First-principles data

With DFT-r2SCAN, we obtain for CoNi3Si8 (space group Pmmm) (+2% biaxial strain in the (001) plane) a cell volume per atom of 13 Å^3/atom.
With WC, we obtain for ZrMoN2 (space group P-3m1) a cell volume per atom of 11 Å^3/atom.
Calculations on NbTi (space group Pm3̄m, no. 221) with DFT-PBEsol yield a cell volume per atom of 17 Å^3/atom.
Calculations on Mg₂CdZnS₄ (space group P4mm, no. 99) (pressure: 1.5 GPa) with PET-OMAD-S (machine-learned potential) yield a cell volume per atom of 17 Å^3/atom.
Calculations on IrPd₃Si₄ (space group P4mm, no. 99) with SevenNet-l3i5 (machine-learned potential) yield a cell volume per atom of 15 Å^3/atom.
Calculations on lead metastannate (space group P4mm, no. 99) with DFT-PBE yield a cell volume per atom of 15 Å^3/atom. Experiment gives PbSnO3 (Fd-3m) a volume of 15.39 Å³/atom (diffraction).
With MACE-MPA-0 (machine-learned potential), we obtain for Mg2CeCu9 (space group P63/mmc) (-3% biaxial strain in the (11-20) plane) a cell volume per atom of 15 Å^3/atom.
Calculations on HfWO₅ (space group I4mm, no. 107) with PET-OMat-S (machine-learned potential) yield a cell volume per atom of 20 Å^3/atom.